Computed values

## wurtzite CuI (P63mc), +2% uniaxial strain along [0001]
PET-OMat-S (machine-learned potential) results
volume per atom: 28.1 Å³ per atom
experimental value: unstrained CuI (P63mc): volume = 28.51 Å³/atom (diffraction)

## half-Heusler MnNiSb, external pressure of 5 GPa
PBEsol results
magnetic moment: 1.33 μ_B/atom
experimental value: MnNiSb (F-43m) at ambient pressure: saturation moment per atom = 1.4 μB (ground state)